1. γ-nickel: RPBE c<sub>12</sub> 143.4 GPa, c<sub>44</sub> 124.2 GPa, largest single-site spin moment (m<sub>max</sub>) 0.673 Bohr magnetons, Poisson's ratio (Hill) 0.285, polycrystalline longitudinal elastic wave velocity v<sub>l</sub> 5.900 km s⁻¹, polycrystalline transverse sound velocity 3.234 km s⁻¹ [measured: C12 147.3 GPa (cubic, single crystal, 298 K), C44 118.5 GPa (single crystal, magnetically saturated), ordered moment 0.6 μB (for Ni, reduced to saturation at 0 K), Poisson's ratio 0.309 (polycrystal, static optical interferometry), longitudinal speed of sound 6.04 km/s (polycrystal, 295 K), transverse speed of sound 3 km/s (approximate)]
2. fcc cobalt metal: LAK c<sub>12</sub> 155.7 GPa, c<sub>44</sub> 156.1 GPa, largest single-site spin moment (m<sub>max</sub>) 1.987 Bohr magnetons [measured: C12 160 GPa (298 K), C44 92 GPa (298 K); Co (cubic close-packed (fcc), nanocrystalline, Fm-3m): ordered moment 1.8 μB (film, 21.6 nm, for Co, 300 K, SQUID magnetometry)]